First-principles data

Measurements on SiO2 (P42/mnm) find a volume of 7.75 Å³/atom (diffraction). Within GGA-PBE, rutile-type silica is found to have an average volume per atom of 8.1 Å³/atom. Within PBE+D3(BJ), BiSbSe3 in Cm, no. 8 is found to have an average volume per atom of 27.2 Å³/atom. Ba4Zr3PbO12 in Im-3m, no. 229 was studied in LDA, where its average volume per atom equals 14.6 Å³/atom. Within MACE-MPA-0 (machine-learned potential), ZrSiN2O in Cm, no. 8 is found to have an average volume per atom of 14.8 Å³/atom. SnGe2O6 in C2/c, no. 15 was studied in revTPSS, where its average volume per atom equals 13.3 Å³/atom. Experimentally, Cs2PdHgCl6 (I4/mmm) has a volume of 30.03 Å³/atom (diffraction). Within PW91, Cs2PdHgCl6 in I4/mmm, no. 139 is found to have an average volume per atom of 31.3 Å³/atom. HfTeS2 in P21/m was studied in PBE+D3(BJ), where its average volume per atom equals 22.0 Å³/atom. In experiments on InSb (F-43m), the volume is 34.12 Å³/atom (diffraction). wurtzite indium antimonide was studied in GGA-PBE, where its average volume per atom equals 36.1 Å³/atom.